Ga4SbN3 (P63mc) / PBEsol / elastic constant C$_{44}$: 55.22 GPa / Poisson's ratio (Voigt–Reuss–Hill average): 0.313 / speed of sound (longitudinal, polycrystalline): 5.330 km/s / transverse sound velocity v$_t$ of the polycrystalline aggregate: 2.780 km/s / Θ$_D$ (elastic): 376.7 K
Pb3Zn2STe4 (R3m), at 6 GPa / optPBE-vdW / average volume per atom: 26.5 A^3/atom
tetragonal Ca$_2$CrO$_4$ (I4/mmm) / r2SCAN+SOC / net magnetic moment μ: 0.29 μB/atom
orthorhombic Fe$_3$Co$_3$Ni$_2$ (Immm) / PBEsol / cell length a: 2.960 Å / b lattice parameter: 3.826 Å / lattice parameter c: 15.31 Å / calculated density: 8.841 g/cm3 / average nearest-neighbor distance: 2.395 Å
β-Mg$_2$P$_2$O$_7$ (C2/m) / PBEsol / onset of the high-absorption region (α ≥ 10/μm): 7.350 eV / reflectivity at 589 nm: 6.847 % / optical constant n at 589 nm: 1.709 / optical constant k at λ = 589 nm: 0.000 / optical constant n at 193 nm: 1.965 / optical constant k at λ = 193 nm: 0.036; vs lab value: Mg2P2O7 (P21/c): refractive index 1.602
rhombohedral Ti$_2$Si$_5$C$_7$ (R3m), -0.75% isotropic strain within the (0001) plane / MACE-MPA-0 (machine-learned potential) / strain energy: 1.737 meV/atom / avg. in-plane stress (+ = tension): -3.299 GPa
rhombohedral KNaSrCaI$_6$ (R3) / r2SCAN / m$_h$* (harmonic average over directions): 0.938 mₑ
C10H4N4S4 (P21/c) / HSE06+D3(BJ) / computed smallest valence-to-conduction band gap at the same k-point: 2.248 eV; vs lab value: optical gap 2.61 eV (powder, diffuse reflectance)